{"compound": "trigonal ordered Zr₀.₅Ti₀.₅S₂", "space_group": "P3̄m1, no. 164", "system": "-2.4% (0001) biaxial strain", "method": "PBE+D3(BJ)", "lowest ω_opt(Γ) (< 0 if imaginary) [1/cm]": 42.13}
{"compound": "tetragonal ordered AlP₀.₅Sb₀.₅", "space_group": "P4̄m2, no. 115", "method": "PET-MAD-S 1.6 (machine-learned potential)", "remark": "without LO-TO splitting", "ω_max(Γ) [1/cm]": 379}
{"compound": "tetragonal O2 Zr1", "space_group": "P4₂/nmc, no. 137", "method": "SevenNet-l3i5+D3(BJ) (machine-learned potential)", "Hill-averaged shear modulus G_H [GPa]": 61.86, "Young's modulus E in the Hill approximation [GPa]": 165.7, "C11 [GPa]": 338.5, "C12 [GPa]": 214.7, "C13 [GPa]": 61.85, "C33 [GPa]": 256.1, "measured": "Young's modulus 210 GPa (tetragonal, ceramic, approximate value, Y2O3-stabilised); O2 Zr1 (monoclinic, P21/c): shear modulus 97 GPa (polycrystal, extrapolated to zero porosity)"}
{"compound": "D03 Fe₃Ga", "method": "vdW-DF-C09", "remark": "doubtful: it includes the strain energy of another functional's geometry", "formation enthalpy [eV/atom]": -0.1}
{"compound": "PdNi5", "space_group": "R32", "system": "no spin", "method": "GGA-PBE", "remark": "doubtful: the average over energy may be far from the value at the Fermi level itself, and can even change the other way", "density of states within about 0.4 eV of the Fermi energy [states/eV per atom]": 2.242}
{"compound": "Ge1 Se1", "system": "2D form, +1.2% uniaxial strain along the shortest lattice vector", "method": "DFT-LDA", "EA [eV]": 3.7}
{"compound": "cubic Cs1 F3 Mg1", "space_group": "Pm3̄m, no. 221", "system": "-1.5% axial strain in the [111] direction", "method": "GGA-PBEsol", "hole effective mass (harmonic mean over directions) [mₑ]": 1.202, "total energy per atom referenced to zero strain [meV per atom]": 1.549, "uniaxial stress (tension positive) [GPa]": -1.901}
{"compound": "trigonal C3 Hf2 Ti1", "space_group": "P3̄m1, no. 164", "method": "GGA-PBE", "formation enthalpy [eV/atom]": -0.9}
{"compound": "tetragonal Hg2 Se4 Ti1", "space_group": "I4̄, no. 82", "method": "GGA-PBEsol", "formation enthalpy [eV/atom]": -0.5}
{"compound": "orthorhombic perovskite MgGeO₃", "system": "+1% (001) biaxial strain", "method": "rigid-ion Morse (force field)", "cell volume per atom [Å³/atom]": 10, "measured": "unstrained MgGeO3 (C2/c): volume 10.88 Å³/atom (293 K, diffraction)"}
{"compound": "V2S3Se", "system": "sheet", "method": "GGA-PBEsol", "magnetization M [μB/atom]": 0.1}
{"compound": "orthorhombic ordered Ge₀.₅Sn₀.₅O", "space_group": "Cmc2₁, no. 36", "method": "rVV10", "cell volume per atom [Å³/atom]": 17}
{"compound": "orthorhombic Al5 As4 In1 P2", "space_group": "Pmm2, no. 25", "method": "GW (G₀W₀@PBE)", "calculated smallest valence-to-conduction band gap at the same k-point [eV]": 1.961}
{"compound": "monoclinic Lu2 O7 Si2", "space_group": "C2/m, no. 12", "system": "+3% biaxial (001) strain at constant perpendicular cell length", "method": "optB88-vdW", "calculated energy band gap [eV]": 4.4, "measured": "unstrained Lu2 O7 Si2 (C2/m): optical gap 7.15 eV (10 K, exciton peak in synchrotron VUV luminescence excitation)"}
{"compound": "w-BN", "space_group": "P6₃mc, no. 186", "system": "at 2 GPa", "method": "GGA-PBE", "cell volume per atom [Å³/atom]": 6, "measured": "BN (F-43m) at ambient pressure: volume 5.91 Å³/atom (diffraction)"}
{"compound": "In3Sb3SeTe8", "space_group": "Cm", "system": "-1.6% biaxial strain in the (001) plane", "method": "PET-OMat-S+D3(BJ) (machine-learned potential)", "total energy per atom referenced to zero strain [meV per atom]": 2.698, "average in-plane normal stress (+ tensile, − compressive) [GPa]": -0.936}